Simulation summary

Crystal  Space group  System  Method  Result  measured
NaTl-type InLi  -  -  AM05  longitudinal speed of sound 3.26 km/s; transverse speed of sound 1.62 km/s; Debye temperature 184 K  -
Ba5Ta4O15  P-3m1  on the r2SCAN structure  LC-ωPBE  calculated band gap 9.90 eV  optical gap = 4.06 eV (undoped)
sodium telluride (Na2Te)  Fm-3m, No. 225  -  BEEF-vdW  lattice constant a 7.354 Å  a = 7.31 Å (fluorite, X-ray diffraction)
K3Nb2AsSe11  Cc  -  vdW-DF-cx  volume 27.2 Å³ per atom  volume = 27.76 Å³/atom (diffraction)